Calculations on Bi$_2$Se in I4$_1$/amd, tetragonal (+0.5% uniaxial strain parallel to [001]) with DFT-PBEsol yield a cell parameter a of 8.157 Å, a length of lattice vector c of 5.650 Å, a mass per unit volume of 8.780 g/cm3, a mean nearest-neighbour (NN) spacing of 2.941 Å, a minimum first-shell distance around Bi of 2.941 Å and a longest Bi bond length in the first coordination shell of 3.211 Å.
With rigid-ion Morse (force field), we obtain for ordered Sn$_{0.25}$Si$_{0.75}$O$_2$ in C2, monoclinic (+3% uniaxial strain parallel to [010]) a volume per atom of 15.3 Å³ per atom.
Calculations on MnCr$_3$Si$_4$ in R3, rhombohedral (biaxially strained by +1.6% in the (0001) plane) with DFT-PBE (remark: doubtful) yield a total magnetic moment per atom of 0.39 μB/atom.
Calculations on Cr$_2$SmGeC in Cmcm, orthorhombic with DFT-PBE yield a formation energy per atom of -0.26 eV atom⁻¹.
With GW (G0W0@LDA), we obtain for HfNF in F$\bar{4}$3m, cubic (remark: doubtful: the step to a band edge, which was taken from another method's bands, may not hold here) a calculated minimum vertical band gap of 5.608 eV.
Calculations on Cs$_2$Ge$_2$Cl$_3$Br$_3$ in Cm, monoclinic (biaxially strained by -1.2% in the (001) plane) with DFT-PBEsol (remark: doubtful: the gap is so narrow that the bands may be crossed or inverted) yield a calculated band gap E$_g$ of 0.03 eV.
Calculations on Sn$_2$Si$_4$C$_3$Ge$_3$ in P3m1, trigonal with rev-vdW-DF2 yield a formation energy per atom of 0.41 eV atom⁻¹.
With HSE06@PBE, we obtain for Sn2PF in Pmn21 a calculated band gap E$_g$ of 0.82 eV.
With DFT (LDA), we obtain for TiCrCN in P4/mmm, tetragonal (uniaxially strained by -3% along [100], zero transverse strain) (remark: not the ground state; doubtful) a total magnetic moment per atom of 0.25 μB/atom.
Calculations on Fe3Pt2Ni5 in C2/m (+1.5% biaxial strain in the (001) plane) with DFT (LDA) yield a calculated band gap E$_g$ of 0.00 eV.
With DFT (LDA), we obtain for Ga2TeSe in R3m (-3.6% biaxial strain in the (0001) plane) a strain energy of 24.10 meV atom⁻¹ and a direction-averaged in-plane stress σ$_{ip}$ (positive for tension) of -4.253 GPa.
Calculations on Ga$_6$NP$_3$Sb$_2$ in P3m1, trigonal with DFT-r2SCAN yield a mass per unit volume of 4.970 g/cm3, a mean nearest-neighbour (NN) spacing of 2.323 Å, a cell parameter a of 3.916 Å, a length of lattice vector c of 19.34 Å and a mean first-shell distance at the Ga site of 2.415 Å.
With PBE+D3(BJ), we obtain for HAlO$_2$ in Cmc2$_1$, orthorhombic (biaxially strained by +1.6% in the (010) plane, cell otherwise fixed) (remark: without LO-TO splitting) a highest Γ-point phonon frequency of 3123 1/cm. Measurements on unstrained HAlO2 (boehmite, orthorhombic, Cmc21) find a highest zone-centre phonon of 3290 cm⁻¹ (powder, 300 K, FTIR).
Calculations on rhombohedral TiBaO$_3$ in R3m, rhombohedral (+2% uniaxial strain parallel to [0001]) with DFT-PBE yield a static dielectric constant κ of 26.5. When unstrained TiBaO3 (trigonal perovskite, R3m) is measured, the static permittivity is 500 (173 to 203 K, approximate, below 100 MHz).
With PW91, we obtain for WO3 in P4/nmm (+2.25% uniaxial strain along [001], other dimensions held) a strain energy of 2.829 meV atom⁻¹ and a uniaxial stress σ (positive in tension) of 2.420 GPa.
With DFT (LDA), we obtain for Sc6NiTe2 in P-62m (-2.4% uniaxial strain along [11-20]) a density of electronic states g(E) within roughly 0.2 eV on either side of the Fermi level of 1.141 states/eV per atom, a strain energy of 1.316 meV atom⁻¹ and a uniaxial stress σ (positive in tension) of -2.000 GPa.
With DFT-r2SCAN, we obtain for AlB$_2$N$_3$ in P3m1, trigonal (remark: doubtful: it includes the strain energy of another functional's geometry) a formation energy per atom of -1.06 eV atom⁻¹.
Calculations on B$_{13}$C$_2$ in R$\bar{3}$m, rhombohedral with DFT-PBE yield a volume per atom of 7.5 Å³ per atom.
Calculations on an atomically thin sheet of MoNbSe$_2$Te$_2$ (biaxial in-plane strain ε = +1.5%) with WC yield a density of electronic states g(E) within roughly 0.2 eV on either side of the Fermi level of 0.477 states/eV per atom.
Calculations on CuCo$_3$WTa in R3m, rhombohedral (biaxially strained by -0.5% in the (0001) plane) with MACE-MPA-0 (machine-learned potential) yield a volume per atom of 12.5 Å³ per atom.
Calculations on ordered HfS$_{0.5}$Se$_{1.5}$ in P3m1, trigonal with PET-OMat-S+D3(BJ) (machine-learned potential) yield a volume per atom of 23.6 Å³ per atom.
With PBE+U, we obtain for SnMn$_3$Sr$_6$O$_{14}$ in Amm2, orthorhombic a total magnetic moment per atom of 0.40 μB/atom.
With DFT-PBE, we obtain for NbSiC$_2$ in R3m, rhombohedral a volume per atom of 12.4 Å³ per atom.
With revTPSS, we obtain for GaAuFe$_2$ in Fm$\bar{3}$m, cubic a total magnetic moment per atom of 1.22 μB/atom.